MS2 run on Heusler GaFeCo2 finished: Co spin magnetic moment ms = 1.25 Bohr magnetons, Fe spin magnetic moment ms = 2.75 Bohr magnetons
r²SCAN+rVV10 run on AlSb (F-43m) finished: total (electronic + ionic) dielectric constant = 11 [measured: static permittivity 11 (300 K)]
BEEF-vdW, with its ensemble's spread run on PtPr (Pnma, No. 62) finished: heat of formation = -1.1 eV/atom [measured: PtPr (Cmcm): formation enthalpy -206.9 kJ/mol (298 K, high temperature calorimetry)]
LAK run on GdCd4O(BO3)3 (Cm) finished: calculated smallest direct gap = 2.75 eV
RPBE run on TaTlS3 (Pnma, No. 62) (remark: it relaxed far from the starting structure) finished: a = 10.798 angstrom, cell parameter along the b axis = 3.564 angstrom, unit-cell parameter c = 16.019 angstrom [measured: a = 9.228, b = 3.503, c = 14.209 Å (diffraction, on the paper's own axes)]
r2SCAN meta-GGA run on FeSiO3 (Pbca) finished: elastic stiffness c33 = 129 GPa, elastic stiffness c44 = 54.0 GPa, elastic stiffness c66 = 57.0 GPa
DFT (PBEsol) run on rhombohedral cuprous ferrite (remark: without LO-TO splitting) finished: highest-frequency Γ mode without LO–TO splitting = 679 cm-1 [measured: highest zone-centre phonon 692.3 cm⁻¹ (rhombohedral delafossite, single crystal, Raman spectroscopy)]
revPBE run on zircon-type terbium phosphate finished: ω_max(Γ) with LO-TO splitting = 1118 cm-1